DFT results

We ran MS2 on Hf2N2O (P2) and found that its theoretical band gap is 2.21 eV. We ran PBEsol on sinoite (Si2N2O) (+1% [001] uniaxial strain) (remark: without LO-TO splitting) and found that its highest optical phonon frequency at Γ is 1060 cm⁻¹. We ran vdW-DF-C09 on Cs2SiCl2F4 (I4/mmm) ((110)-plane biaxial strain: +0.5%) and found that its conduction-band effective mass is 0.58 m_e. In the lab, unstrained NiS (R3m) shows a highest zone-centre phonon of 370 cm⁻¹ (Raman). We ran PBEsol on hexagonal NiS ((0001)-plane biaxial strain: +1%) (remark: without LO-TO splitting) and found that its highest optical phonon frequency at Γ is 287 cm⁻¹. When Y2Fe17C3 (R-3m) is calculated with r2SCAN, the net magnetization is 1.79 μB/atom. As measured, unstrained RuSi (P213) has a band gap of 0.26 eV (electrical transport). When FeSi-type RuSi (P213) (+1.2% biaxial strain in the (001) plane) is calculated with PBEsol (remark: doubtful: the gap is so narrow that the bands may be crossed or inverted), the theoretical smallest valence-to-conduction band gap at the same k-point is 0.324 eV. When MgCdSn2Se4 (Cmmm) (+1.6% [001] uniaxial strain) is calculated with SevenNet-l3i5 (machine-learned potential), the energy relative to the unstrained structure is 1.044 meV atom⁻¹ and the uniaxial stress σ (positive in tension) is 0.841 GPa. When CsTe2O6 (Fd-3m) (using the CsSe2O6 cell parameters) is calculated with r²SCAN+D4, the electronic DOS in a window of about ±0.4 eV centered on the Fermi energy is 0.088 states/eV per atom. We ran PBEsol on GaAlN2 (Pmn2_1) (under an applied pressure of 4 GPa) (remark: without LO-TO splitting) and found that its highest optical phonon frequency at Γ is 732 cm⁻¹. When InBNSb (P3m1) (biaxially strained by +2.4% in the (0001) plane, cell otherwise fixed) is calculated with r2SCAN (remark: without LO-TO splitting), the highest optical phonon frequency at Γ is 826 cm⁻¹. We ran PBEsol on zinc-blende SnC (F-43m) (-1.6% uniaxial strain along [110]) and found that its energy relative to the unstrained structure is 3.122 meV atom⁻¹. When Cd3S2Se (P3m1) (biaxially strained by -3% in the (0001) plane, cell otherwise fixed) is calculated with PBE, the mean nearest-neighbor separation is 2.538 Å, the minimum first-shell distance around S is 2.518 Å and the maximum first-shell bond length around sulfur is 2.533 Å. Experimentally, In2Ge2O7 (C2/m) has a band gap of 4.43 eV. When In2Ge2O7 (Fd-3m) is calculated with PBE, the theoretical smallest valence-to-conduction band gap at the same k-point is 1.146 eV. When SnCl4 (P2/c) is calculated with PBE+D3(BJ), the volume per atom is 27.2 Å3/atom. Experimentally, HfO2 (P21/c) has a = 5.117, b = 5.175, c = 5.291 Å (on the paper's own axes). Experimentally, unstrained HfO2 (monoclinic, baddeleyite type, P21/c) has a density of 10.108 g/cm³ (298 K, X-ray density). We ran PBEsol on monoclinic HfO2 (P2_1/c) ((010)-plane biaxial strain: -0.5%) and found that its lattice parameter along the a axis is 5.074 Å, its unit-cell parameter b is 5.194 Å, its unit-cell parameter c is 5.239 Å, its ρ is 10.27 g/cm^3, its mean nearest-neighbor separation is 2.073 Å and its minimum first-shell distance around O is 2.043 Å. In experiments on LiGaO2 (Pna21), the volume is 10.75 Å³/atom (diffraction). When LiGaO2 (Imma) is calculated with MACE-MPA-0 (machine-learned potential), the volume per atom is 8.9 Å3/atom.